Simulation summary

Crystal; Space group; Case; Theory; Remark; Result; measured
cubic SRO; #221; -; SevenNet-l3i5 (machine-learned potential); -; volume 12.7 Å³/atom; SrRuO3 (Pnma): volume 12.08 Å³/atom (diffraction)
CdSn5S6; Cmm2; -; rev-vdW-DF2; doubtful: the gap is so narrow that the bands may be crossed or inverted; calculated band gap 0.11 eV; -
Sn3S2Se4; #8; -; PBE+D3(BJ); -; volume 24.6 Å³/atom; -
scandium indium nitride (ScInN2); #166; -0.8% (0001) biaxial strain; PBEsol; -; volume 11.7 Å³/atom; -
BiLi2SbO6; #146; -; PET-MAD-S 1.6+D3(BJ) (machine-learned potential); -; lowest optical phonon at the zone centre (negative if imaginary) 175.7 cm⁻¹; -
intermetallic AgIn; #123; +2% (110) biaxial strain; LDA; -; "density of states within about 0.2 eV of the Fermi level 0.326 states/eV per atom; mean Fermi velocity 12.50 10⁵ m/s; energy relative to the unstrained cell 4.048 meV/atom; mean in-plane stress, positive in tension 1.726 GPa"; -
GeSi5N8; #6; +2% (001) biaxial strain, out-of-plane dimension fixed; r2SCAN; -; calculated smallest direct gap 4.493 eV; -
AlB3N4; #25; -; PBE+D3(BJ); -; volume 9.9 Å³/atom; -
hafnium zirconium niobium oxide (HfZr2NbO8); #25; -; PET-OMat-S (machine-learned potential); -; bulk modulus 167 GPa; -
InGa2AlAs4; P-4m2; -1.2% uniaxial strain along [100]; PET-OMAD-S+D3(BJ) (machine-learned potential); -; volume 23.2 Å³/atom; -
gallium aluminum nitride (Ga2AlN3); #156; -; PBEsol; -; "elastic constant C13 85.23 GPa; elastic constant C33 406.9 GPa; elastic constant C44 94.61 GPa"; -
cubic germanium telluride; -; -; MACE-MPA-0 (machine-learned potential); -; bulk modulus 49 GPa; GeTe (R3m): bulk modulus 49.9 GPa
hexagonal zinc sulfide; -; -0.5% (0001) biaxial strain; SCAN; -; calculated smallest direct gap 2.783 eV; unstrained ZnS (2H, P63mc): band gap 3.91 eV (2 K, gap at Gamma)
intermetallic ZrCo2; #227; -; LDA (VWN); -; calculated band gap 0.00 eV; -
magnesium cadmium zinc sulfide (Mg2CdZnS4); #156; -; PET-OMAD-S+D3(BJ) (machine-learned potential); -; lowest optical phonon at the zone centre (negative if imaginary) 41.09 cm⁻¹; -
cadmium zinc sulfide (CdZnS2); #115; lattice parameters set to CdZnSe2 values; Stillinger-Weber (force field); -; "shear modulus (Hill average) 36.22 GPa; Young's modulus (Hill average) 88.32 GPa; elastic constant C11 106.9 GPa; elastic constant C12 20.17 GPa; elastic constant C13 32.43 GPa; elastic constant C33 88.47 GPa"; -
Cr2PI; #31; +2% strain along [001], no Poisson relaxation; LDA; -; "density of states within about 0.2 eV of the Fermi level 0.664 states/eV per atom; largest spin moment on one atom 3.444 μB"; -
gadolinium gallium aluminum oxide (GdGaAl2O6); #146; lattice parameters set to InGaAl2O6 values; PBE; -; largest spin moment on one atom 6.769 μB; -
AlCuSiSe4; #40; -; r2SCAN; doubtful; density of states within about 0.4 eV of the Fermi level 0.262 states/eV per atom; -
gallium niobium nitride (Ga3Nb3N8); #6; -; HSE06@PBE; -; calculated band gap 2.98 eV; -
Zn5HgS5Te; #156; -; optB88-vdW; -; volume 22.6 Å³/atom; -
barium aluminum zirconium oxide (BaAl2ZrO6); #123; -; PBEsol; -; "shear modulus (Hill average) 132.0 GPa; Young's modulus (Hill average) 324.8 GPa; elastic constant C11 342.4 GPa; elastic constant C12 164.3 GPa; elastic constant C13 110.9 GPa"; -
intermetallic AgAl; #59; +2.4% (010) biaxial strain; EAM (force field); doubtful: it relaxed to a cell whose proportions differ from the given one's by over 8%; lowest optical phonon at the zone centre (negative if imaginary) 86.02 cm⁻¹; -
Al4TeSe2S; #156; -; PET-MAD-S 1.6+D3(BJ) (machine-learned potential); without LO-TO splitting; highest zone-center phonon 452 cm-1; -
intermetallic MnFe7; #65; -; RPBE; doubtful; magnetic moment 1.45 μB/atom; -
In2SeS; #156; -; PBE+D3(BJ); -; "lattice constant a 3.960 Å; lattice constant c 16.32 Å; density 5.104 g/cm³; mean distance to the nearest neighbour 2.598 Å; shortest distance from S to its first shell of neighbours 2.551 Å; longest distance from S to its first shell of neighbours 2.552 Å"; -
InCuGa2O4; P-6m2; +1.6% biaxial strain in the (10-10) plane; PBE; -; "energy relative to the unstrained cell 5.899 meV/atom; mean in-plane stress, positive in tension 4.573 GPa"; -
Pt2SnTe6; P-3m1; -3% uniaxial strain along [1-100]; PBE+D3(BJ); -; "lattice constant a 4.011 Å; lattice constant c 16.33 Å; density 9.111 g/cm³; mean distance to the nearest neighbour 2.782 Å; shortest distance from Sn to its first shell of neighbours 2.986 Å; longest distance from Sn to its first shell of neighbours 2.995 Å"; -
barium hafnium selenide (Ba2Hf7Se16); #148; -; SevenNet-l3i5+D3(BJ) (machine-learned potential); -; lowest optical phonon at the zone centre (negative if imaginary) 41.80 cm⁻¹; -
Ge3Si; #160; -0.75% (0001) biaxial strain; PBEsol; -; "lattice constant a 3.933 Å; lattice constant c 19.46 Å; density 4.701 g/cm³; mean distance to the nearest neighbour 2.405 Å; shortest distance from Si to its first shell of neighbours 2.395 Å; longest distance from Si to its first shell of neighbours 2.403 Å"; -
lithium bismuthate; #148; lattice parameters set to LiNbO3 values; PBE0@PBE; -; calculated band gap 3.53 eV; unstrained LiBiO3 (Pccn): optical gap 1.63 eV (diffuse reflectance)
lithium iron fluoride (Li4FeF7); #216; -; PBE; -; lowest optical phonon at the zone centre (negative if imaginary) 87.38 cm⁻¹; -